| formula | space group | method | heat of formation [eV atom⁻¹] | measured |
|---|---|---|---|---|
| ferric fluoride | I4/mmm, tetragonal | r²SCAN+U | -2.63 | FeF3 (R-3c): formation enthalpy -1045 kJ/mol (298 K) |
| LiCuFe2Te4 (lithium copper iron telluride) | I-42m, tetragonal | r²SCAN | -0.26 | - |
| AgSbBr4 | I-4m2, tetragonal | r²SCAN+rVV10 | -0.51 | - |
| Fe2GeSe4 | Pma2, orthorhombic | r²SCAN+rVV10 | -0.32 | - |
| cubic cadmium difluoride | - | r²SCAN+rVV10 | -2.53 | formation enthalpy -700.4 kJ/mol (C1 (fluorite), 298.15 K) |
| ZnAl2Te4 | I-42m | r²SCAN+rVV10 | -0.55 | - |
| A15 AuZr3 | - | r²SCAN | -0.38 | - |
| RuP3 (ruthenium phosphide) | P-1, triclinic | r²SCAN | -0.43 | - |
| Ta5Ni2Ge3 | C2/m | r²SCAN | -0.29 | - |
| Tl2AgCuF6 | Fm-3m | r²SCAN+rVV10 | -1.81 | - |
| EuTiN2 (europium titanium nitride) | Fd-3m, cubic | r²SCAN | -1.51 | - |
| MgGdBC2 | C2/m, monoclinic | r²SCAN | -0.33 | - |
| chromium titanium aluminium carbide | P63/mmc, hexagonal | r²SCAN | -0.43 | - |
| Cs2LuAlO4 (cesium lutetium aluminum oxide) | Pca21, orthorhombic | r²SCAN | -2.80 | - |
| Zr2BrCl5 | Amm2, orthorhombic | r²SCAN+rVV10 | -2.02 | - |
| holmium ferrite perovskite | - | r²SCAN+U | -2.91 | formation enthalpy -1389 kJ/mol, or -2.879 eV/atom (compiled experimental thermochemistry) |
| Ca2Ni3Mn2O12 (calcium nickel manganese oxide) | C2/m, monoclinic | r²SCAN+U | -1.70 | - |
| PtCu2Te (platinum copper telluride) | I-4, tetragonal | r²SCAN | 0.03 | - |
| Tl2HgI4 (thallium mercury iodide) | Ama2, orthorhombic | r²SCAN+rVV10 | -0.56 | - |
| intermetallic FeCo3Pt | R3m, rhombohedral | r²SCAN | -0.11 | - |
| intermetallic La3Au4Sn4 | Immm, orthorhombic | r²SCAN | -0.81 | - |
| Sc2TiCu2Si3 (scandium titanium copper silicide) | Cmcm, orthorhombic | GGA-PBE | -0.63 | - |
| KCuSe | P63/mmc | HSEsol | -0.84 | - |
| LiVMoO6 | Cm | r²SCAN | -2.32 | - |
| K2SrSnI6 (potassium strontium tin iodide) | C2, monoclinic | r²SCAN | -1.40 | - |
| Fe4Co3Ge (iron cobalt germanide) | R-3m, rhombohedral | GGA-PBE | -0.09 | - |
| Ba5As2Te2 | C2/m, monoclinic | r²SCAN | -1.63 | - |
| intermetallic RhPt4Ga3 | Pbam, orthorhombic | GGA-PBE | -0.56 | - |
| zirconium(I) bromide | C2/m, monoclinic | GGA-PBE | -0.86 | - |
| MoO5P | P4/n, tetragonal | r²SCAN+U | -2.25 | - |
| Cs2NaPdCl6 (cesium sodium palladium chloride) | P4/mmm, tetragonal | r²SCAN+rVV10 | -1.71 | - |
| Ti2OF5 | I4/mmm, tetragonal | r²SCAN | -3.61 | - |